Within PBE+U, V3GeO8 [C2, #5] is found to have a lattice constant a of 10.79 Å, a unit-cell edge length b of 4.752 Å, a unit cell dimension c of 4.838 Å and a conventional unit-cell parameter β of 111.2 degrees.

GaAlO3 [Cm, #8] was studied in GGA-PBE, where its lattice constant a equals 12.19 Å, its unit-cell edge length b equals 3.011 Å, its unit cell dimension c equals 5.793 Å, its D_calc equals 4.658 g/cm3, its mean nearest-neighbour (NN) spacing equals 1.843 Å and its conventional unit-cell parameter β equals 103.9 degrees.

Within r²SCAN+D3(BJ), Nb4S5Se3 [P3m1, #156] (+2% equibiaxial strain in (0001)) is found to have a lattice constant a of 3.444 Å, a unit cell dimension c of 24.70 Å, a D_calc of 5.031 g/cm3, a mean nearest-neighbour (NN) spacing of 2.529 Å, a minimum first-shell distance around Nb of 2.479 Å and a distance from niobium to the furthest atom in its first coordination sphere of 2.614 Å.

Within r²SCAN, PbZrO3 [Pm-3m] (at 20 GPa) is found to have a lattice constant a of 4.029 Å, a D_calc of 8.794 g/cm3, a mean nearest-neighbour (NN) spacing of 2.182 Å and an average distance from the Zr site to its 6 nearest neighbors of 2.015 Å. Measurements on PbZrO3 (cubic perovskite, Pm-3m) at ambient pressure find a density of 7.9826 g/cm³ (520 K, X-ray density from lattice constant). Measurements on PbZrO3 (cubic, Pm-3m) at ambient pressure find a = 4.15 Å (573 K).

Within DFT-LDA, Co2AlPb2 [P-3m1, #164] is found to have a lattice constant a of 3.992 Å, a D_calc of 10.25 g/cm3, a mean nearest-neighbour (NN) spacing of 2.514 Å, a minimum first-shell distance around Al of 2.393 Å and a distance from aluminum to the furthest atom in its first coordination sphere of 2.393 Å.

MgZnO2 [P-4m2, #115] (-0.8% equibiaxial strain in (110)) was studied in GGA-PBE, where its lattice constant a equals 3.283 Å, its unit cell dimension c equals 4.527 Å, its D_calc equals 4.143 g/cm3, its mean nearest-neighbour (NN) spacing equals 1.989 Å, its minimum first-shell distance around Zn equals 2.004 Å and its distance from zinc to the furthest atom in its first coordination sphere equals 2.004 Å.

Within GGA-PBEsol, ZrTiNbN3 [P3m1, #156] is found to have a lattice constant a of 3.097 Å, a unit cell dimension c of 7.598 Å, a D_calc of 7.208 g/cm3, a mean nearest-neighbour (NN) spacing of 2.170 Å, a minimum first-shell distance around Ti of 2.121 Å and a distance from titanium to the furthest atom in its first coordination sphere of 2.151 Å.

tetragonal Ruddlesden–Popper La4310 was studied in GGA-PBEsol, where its lattice constant a equals 3.800 Å, its unit cell dimension c equals 27.44 Å, its D_calc equals 7.477 g/cm3, its mean nearest-neighbour (NN) spacing equals 2.064 Å, its minimum first-shell distance around O equals 1.900 Å and its distance from oxygen to the furthest atom in its first coordination sphere equals 2.069 Å. When it is measured, a = 3.843, c = 27.942 Å (single crystal, 301.15 K, single-crystal X-ray diffraction). When La4Ni3O10 (Fmmm) is measured, the density is 7.16 g/cm³ (powder, 298 K, from literature cell parameters, X-ray density).

CrMn4Co10Ga5 [R-3m, #166] was studied in GGA-PBE, where its lattice constant a equals 4.043 Å and its unit cell dimension c equals 49.52 Å.

YCu4Al8 [I4/mmm, #139] (+1.5% uniaxial deformation along [110]) was studied in GGA-PBE, where its lattice constant a equals 8.882 Å, its unit cell dimension c equals 5.135 Å, its D_calc equals 4.583 g/cm3, its mean nearest-neighbour (NN) spacing equals 2.648 Å, its minimum first-shell distance around Al equals 2.573 Å and its distance from aluminum to the furthest atom in its first coordination sphere equals 3.201 Å. Experimentally, unstrained YCu4Al8 (CeMn4Al8 type, I4/mmm) has a = 8.72, c = 5.16 Å.

WMoO6 [P4cc, #103] was studied in GGA-PBEsol, where its lattice constant a equals 5.212 Å, its unit cell dimension c equals 7.932 Å, its D_calc equals 5.791 g/cm3, its mean nearest-neighbour (NN) spacing equals 1.817 Å, its minimum first-shell distance around Mo equals 1.717 Å and its distance from molybdenum to the furthest atom in its first coordination sphere equals 1.893 Å.

Within r²SCAN, InGa3As4 [P3m1] is found to have a lattice constant a of 4.072 Å, a unit cell dimension c of 26.95 Å, a D_calc of 5.353 g/cm3 and a mean nearest-neighbour (NN) spacing of 2.485 Å.